| compound | symmetry | case | functional | remark | V/N [Å³/atom] | observed |
|---|---|---|---|---|---|---|
| ZrSi3C2Ge2 | P3m1, trigonal | at 5 GPa | PBEsol | - | 14.2 | - |
| Nb3AlC2 | P63/mmc | +2% biaxial strain in the (0001) plane | CHGNet 0.3.0 (machine-learned potential) | - | 13.9 | - |
| ordered Mg0.2Zn0.8S0.8Se0.2 | R3m, rhombohedral | +0.75% uniaxial strain along [1-100] | PET-MAD-S 1.6 (machine-learned potential) | - | 20.9 | - |
| sudburyite (PdSb) | P63/mmc | at 2 GPa | PET-OMAD-S (machine-learned potential) | - | 19.8 | PdSb (P63/mmc) at ambient pressure: volume = 20.10 Å³/atom (diffraction) |
| Cd2SSe | Cm | Cm order with 50% unlike pairs | Stillinger-Weber (force field) | - | 26.2 | - |
| SrCa6Cd | P4/mmm | -1.6% biaxial strain in the (001) plane | PET-OMat-S (machine-learned potential) | doubtful: it relaxed to a cell whose proportions differ from the given one's by over 8% | 39.3 | - |
| AlB2-type VB2 | - | - | PET-OMAD-S (machine-learned potential) | - | 7.7 | volume = 7.82 Å³/atom (diffraction) |
| molybdenum silicide (Mo5Si3) | P63/mcm, hexagonal | -2% uniaxial strain along [0001] | r2SCAN | - | 14.3 | unstrained Mo5Si3 (I4/mcm): volume = 14.17 Å³/atom (diffraction) |
| nickel tin selenide (NiSnSe) | P213, cubic | - | PBE | - | 19.0 | - |
| ordered ZnSe0.5Te0.5 | P-4m2, tetragonal | - | PBE | - | 26.5 | - |
| Rb2KInF6 | Fm-3m | +1.2% biaxial strain in the (001) plane | r2SCAN | - | 19.4 | unstrained Rb2KInF6 (Fm-3m): volume = 18.78 Å³/atom (298 K, diffraction) |
| Co-Ni-Al compound CoNi2Al3 | P4/mmm, tetragonal | - | PBE+rVV10L | - | 11.9 | - |
| ordered HgCl0.5I0.5 | I4mm, tetragonal | - | SevenNet-0 (machine-learned potential) | - | 36.6 | - |
| In2PN | P4/mmm, tetragonal | - | PBE | - | 17.4 | - |
| ordered W0.25Mo0.75N | P-3m1, trigonal | +4.5% biaxial strain in the (0001) plane | PBE | - | 10.8 | - |
| Co4HfZrSi4 | Cmmm | +3% biaxial strain in the (001) plane | PBEsol | - | 13.6 | - |